DFT results

Formula; Space group; System; Method; Remark; Result; observed
Heusler Co2FeGe; -; platinum incorporated on the cobalt sublattice (Pt_Co), substituted fraction x = 1/16; BLYP; -; "density of states within about 0.4 eV of the Fermi level 1.201 states/eV per atom; net spin moment of the cell 42.7 μB; largest spin moment on one atom 2.764 μB"; -
ZnMg5O6; P4/mmm; -; DSH; -; "calculated widest gap near the Fermi level 6.745 eV; calculated gap between filled and empty levels 6.745 eV"; -
IrPTe; Pca2_1; -; PET-OMAD-S (machine-learned potential); -; volume 18 Å³ per atom; -
WTiZrSi2; Cmmm; -; HSE; -; energy of formation -0.8 eV per atom; -
SnCd2SiAs4; I-4; -; PET-OMat-S (machine-learned potential); -; volume 27 Å³ per atom; -
Sn4MgTe5; R-3m; -; PET-MAD-S 1.6 (machine-learned potential); -; lowest optical phonon at the zone centre (negative if imaginary) 30.93 cm⁻¹; -
stannite-type SnCdCu2S4; -; chromium incorporated on the cadmium sublattice (Cr_Cd), substituted fraction x = 1/4; HSE; -; "calculated widest gap near the Fermi level 1.078 eV; calculated gap between filled and empty levels 1.078 eV; net spin moment of the cell 4 μB; largest spin moment on one atom 3.610 μB"; undoped SnCdCu2S4 (I-42m): band gap 1.38 eV
InVNbC; P-3m1; gallium incorporated on the indium sublattice (Ga_In), doped with 12.5% gallium; LDA; -; density of states within about 0.4 eV of the Fermi level 0.600 states/eV per atom; -
Sn5Ge4Si; Cm; neutral antisite silicon on the tin sublattice (Si_Sn) (site 4 of 5), supercell size: 30 atoms, reference: pure elements; r²SCAN; -; defect formation energy 0.3 eV; -
Sb4SeTe5; Imm2; -; r²SCAN; doubtful: the cells may differ in a second way, such as a distortion that only some of them made, so their differences needn't come from the stated change; density of states within about 0.4 eV of the Fermi level 0.562 states/eV per atom; -
CoHfGe2; P4/nmm; -; PET-OMat-S (machine-learned potential); without LO-TO splitting; top optical phonon 292 cm⁻¹; -
GeSi11; P31m; antimony incorporated on the silicon sublattice (Sb_Si) (site 5 of 5), substituted fraction x = 1/66; HSE; -; "calculated widest gap near the Fermi level 0.993 eV; calculated gap between filled and empty levels 0.000 eV"; -
Mn2Fe5Co; P-6m2; -; MEAM (force field); -; lowest optical phonon at the zone centre (negative if imaginary) 40.09 cm⁻¹; -
Pt2ZnGa2; P-3m1; -; MS-PBEl; -; density of states within about 0.4 eV of the Fermi level 0.296 states/eV per atom; -
Ga2CuSc2; C2/m; (0 1 0) slab, slab thickness = 8.2 Å; PET-OMat-S (machine-learned potential); -; surface energy 1.4 J/m²; -
ScCoNiGe2; I-4m2; neutral C interstitial, 25-atom cell, from the pure elements; r²SCAN; -; defect formation energy 2.1 eV; -